gallium(II) sulfide in R3̄m was studied in r2SCAN+rVV10, where its calculated Eg^dir equals 2.057 eV. In the lab, GaS (3-layer polytype, R-3m) shows a band gap of 2.55 eV (film, room-temperature photoluminescence).